Computed values

Task: estimate the HSE06 result for BaVO3 (Pm-3m).
Answer: calculated VBM–CBM gap 0.0 eV

Q: What does r²SCAN give for ScZn3AlO6 (R3m, #160) (pressurized to 1.5 GPa)?
A: The calculated VBM–CBM gap is 2.6 eV.

Task: estimate the r²SCAN result for MgHgZnTe3 (Imm2) (+5.4% shear strain between [010] and [001]).
Answer: calculated VBM–CBM gap 1.0 eV

Q: What does TASK give for Mg2AuCu3 (R-3m, #166)?
A: The calculated VBM–CBM gap is 0.0 eV.

Q: What does HSE06 give for NaErTe2 (R-3m, #166)?
A: The calculated VBM–CBM gap is 0.0 eV.

Q: What does LDA+U give for Mn6FeGaO2 (Fm-3m, #225)?
A: The calculated VBM–CBM gap is 0.0 eV.

Task: estimate the r²SCAN result for Ni3CoPt4 (C2/m, #12).
Answer: calculated VBM–CBM gap 0.0 eV

Task: estimate the DD-RSH-CAM result for ThSnS3 (P21/m).
Answer: calculated VBM–CBM gap 1.6 eV

Task: estimate the HSE06 result for MnGa4 (Im-3m, #229) (+2% biaxial strain parallel to (110), zero out-of-plane strain) (remark: not the ground state).
Answer: calculated VBM–CBM gap 0.0 eV
In experiments on unstrained MnGa4 (Im-3m), the band gap is 0 eV (a metal, no gap).

Q: What does PBEsol give for Zr3V2C3N2 (I4/mmm, #139)?
A: The calculated VBM–CBM gap is 0.0 eV.

Task: estimate the r²SCAN result for MnNi5Ga6 (Immm, #71) (remark: not the ground state; doubtful: it relaxed to a cell whose proportions differ from the given one's by over 8%).
Answer: calculated VBM–CBM gap 0.0 eV

Task: estimate the HSE06 result for Mg2BO3F (R-3c, #167).
Answer: calculated VBM–CBM gap 6.2 eV

Q: What does DSH give for C7H6Cl4N2O2 (Cc, #9) (pressurized to 2 GPa)?
A: The calculated VBM–CBM gap is 5.4 eV.

Task: estimate the HSE06 result for SiSb3 (R-3m, #166).
Answer: calculated VBM–CBM gap 0.0 eV

Task: estimate the r2SCAN+rVV10 result for ZnCdHg4Se2Te4 (C2, #5).
Answer: calculated VBM–CBM gap 1.2 eV

Q: What does AM05 give for La2PtAuGa4Al8 (I4/mmm)?
A: The calculated VBM–CBM gap is 0.0 eV.

Q: What does SCAN give for HfZr3N4 (C2/m, #12)?
A: The calculated VBM–CBM gap is 0.0 eV.

Task: estimate the HSE06 result for GST427 (R-3m, #166).
Answer: calculated VBM–CBM gap 0.6 eV

Q: What does HSE06 give for In6WO12 (R-3, #148) (+1.5% biaxial strain parallel to (11-20), zero out-of-plane strain)?
A: The calculated VBM–CBM gap is 3.4 eV.

Q: What does HSE06@PBE give for wurtzite GeC (P63mc) (-2.25% biaxial strain in the (0001) plane)?
A: The calculated VBM–CBM gap is 3.1 eV.

Q: What does HSE06 give for Zr3Se (Cmcm, #63)?
A: The calculated VBM–CBM gap is 0.0 eV.

Q: What does SCAN give for iron(II) diphosphate (P21/c, #14)?
A: The calculated VBM–CBM gap is 1.1 eV.

Q: What does HSE12 give for C8H18N2Te4 (C2/m, #12) (+1.5% biaxial strain parallel to (100), zero out-of-plane strain)?
A: The calculated VBM–CBM gap is 1.6 eV.

Q: What does GW (G0W0 from r2SCAN) give for V2MoO8 (Cmm2, #35)?
A: The calculated VBM–CBM gap is 2.0 eV.

Q: What does rSCAN give for Cs2SeS2 (Cmc21, #36) (ε = -3% along [001], all other strain components zero)?
A: The calculated VBM–CBM gap is 1.5 eV.

Q: What does LDA give for CrRhNi2 (F222, #22) (-2.4% biaxial strain parallel to (001))?
A: The calculated VBM–CBM gap is 0.0 eV.

Q: What does DSH give for CsRbCu4Cl4I2 (Pm, #6)?
A: The calculated VBM–CBM gap is 5.2 eV.

Task: estimate the HSE06 result for NaAgBaFeV2O8 (P3m1, #156).
Answer: calculated VBM–CBM gap 2.8 eV

Task: estimate the r²SCAN result for Cr4Ge2CN (P-3m1, #164) (ferromagnetically ordered).
Answer: calculated VBM–CBM gap 0.0 eV

Q: What does CAM-B3LYP give for KPH (P1, #1)?
A: The calculated VBM–CBM gap is 5.5 eV.

Task: estimate the PBEsol result for Nb3ZrBi2P2 (P3m1, #156).
Answer: calculated VBM–CBM gap 0.0 eV

Task: estimate the LDA result for Zr6CrAs2 (P-62m, #189) (pressurized to 10 GPa).
Answer: calculated VBM–CBM gap 0.0 eV